First-principles data

When Ag1 Cd1 Mg1 Sc3 [I4/mmm] is calculated with DFT-r2SCAN, the transverse acoustic velocity vT in polycrystalline form is 2.806 km s⁻¹ and the Debye temperature derived from elastic moduli is 334.2 K.

We ran DFT-r2SCAN on a (100) surface slab of Au2 Zr1 (roughly 7 Å in thickness, outermost Au sites occupied by Ag) and found that its work function is 3.79 eV.

We ran DFT-PBEsol on the neutral germanium vacancy in lutetium pyrogermanate [C2/m] (33-site supercell) and found that its net magnetic moment of the simulation cell (spin only) is 4 Bohr magnetons and its max. atomic spin moment ms is 0.972 Bohr magnetons.

When Ag1 La1 Ni1 Si2 [P4/nmm] is calculated with DFT (LDA), the electronic density of states near the Fermi level (within about 0.2 eV) is 0.367 states/eV per atom.

When a (100)-oriented Au1 Ga2 Ir1 La1 surface [P4/nmm] (film thickness 8.6 Å) is calculated with DFT-PBEsol, the electronic density of states near the Fermi level (within about 0.2 eV) is 0.562 states/eV per atom.

When the neutral molybdenum vacancy (site 1 of 3) in Mo2 N3 [Cm] (nitrogen-rich, 30 atoms/cell) is calculated with DFT-r2SCAN (remark: doubtful), the formation energy is 5.26 eV.

We ran PET-OMAD-S (machine-learned potential) on an antimony substitutional on bismuth in Bi1 La3 Sn4 [I4/mcm] (1 out of 4) and found that its substitution energy E_sub is -0.54 eV.

We ran DFT-HSE06 on Cl6 Sn1 Zr1 [R-3] and found that its calculated max. energy gap near EF is 3.058 eV and its calculated E_gap (HOMO-LUMO) is 3.058 eV.

We ran DFT-r2SCAN on the (110) surface of Pb5Se4Te [I4/mmm] (12.4 Å film) and found that its IP is 4.51 eV.

We ran DFT-r2SCAN on Cu1 Mn2 Ti6 V6 [Fmmm] and found that its formation energy from the elements is -0.02 eV atom⁻¹.

When B2 V1 W1 [Amm2] is calculated with SCAN, the electronic density of states near the Fermi level (within about 0.4 eV) is 0.405 states/eV per atom.

When the (10-10) surface of Y3Pt2AgIn3 [P-62m] (13.3 Å film) is calculated with TM, the electronic density of states near the Fermi level (within about 0.2 eV) is 0.653 states/eV per atom.

When As1 O6 Sb1 Sr2 [C2/m] is calculated with DFT-PBEsol, the average volume per atom is 13.2 Å3/atom.

We ran MACE-MPA-0 (machine-learned potential) on a (100)-oriented Ga4 Sr3 surface [Immm] (film thickness 8.6 Å) and found that its surface energy per unit area is 0.66 J/m².

When potassium ditungstate [P21/c] is calculated with DFT-HSE06, the unit-cell edge length a is 3.887 Å, the unit-cell edge length b is 13.95 Å, the cell parameter along the c axis is 6.022 Å, the mass per unit volume is 5.676 g/cm³, the average nearest-neighbor distance is 1.972 Å and the cell angle beta (conventional cell) is 90.30 degrees. Experiment gives it a = 3.883, b = 13.653, c = 5.96 Å (single crystal, on the paper's own axes).

We ran DFT-r2SCAN on the neutral tin vacancy (next to 2 Cu and 6 Ni) in Ag1 Cu1 Ni1 Sn1 [R-3m] (32-site supercell) and found that its avg. 1NN radial relaxation around the defect (+ outward, − inward) is -0.316 Å and its largest host-atom relaxation distance is 2.539 Å.

When a gold substitutional on tin in Ruddlesden-Popper barium orthostannate (1 out of 5) is calculated with DFT-HSE06 (remark: doubtful), the calculated max. energy gap near EF is 1.444 eV.

When a copper substitutional on cobalt in Co4 Nb1 Rh1 [F-43m] (1 out of 16) is calculated with DFT-PBEsol, the electronic density of states near the Fermi level (within about 0.4 eV) is 1.297 states/eV per atom, the degree of spin polarisation around EF is -50.18 %, the net magnetic moment of the simulation cell (spin only) is 20.62 Bohr magnetons and the max. atomic spin moment ms is 1.394 Bohr magnetons.

We ran DFT-r2SCAN on a gold substitutional on mercury (site 1 of 2) in Cl6 Hg3 S2 Zr1 [P21/c] (1 out of 6) (remark: doubtful) and found that its net magnetic moment of the simulation cell (spin only) is 1 Bohr magnetons and its max. atomic spin moment ms is 0.385 Bohr magnetons.

When a gallium substitutional on mercury (next to 3 S and 1 Te) in Cd2 Hg2 S3 Te1 [Pm] (1 out of 8) is calculated with DFT-r2SCAN (remark: doubtful), the substitution energy E_sub is -0.32 eV.

We ran DFT-r2SCAN on Cd1 Hg5 Mg2 Se2 Te6 [P1] and found that its formation energy from the elements is -0.46 eV atom⁻¹.

When a (110)-oriented Ag1 Al3 Ni2 surface [P4/mmm] (film thickness 6.1 Å) is calculated with DFT-PBEsol, the work function is 4.69 eV.

We ran DFT-r2SCAN on a (111)-oriented B1 Nb2 Ru6 surface [Fm-3m] (film thickness 13.6 Å) and found that its surface energy per unit area is 2.85 J/m².

When a neutral aluminum-on-germanium antisite (site 1 of 2) in Al2 Ge2 O7 [P21/m] (44-site supercell) is calculated with DFT-r2SCAN, the calculated max. energy gap near EF is 2.841 eV and the calculated E_gap (HOMO-LUMO) is 1.004 eV.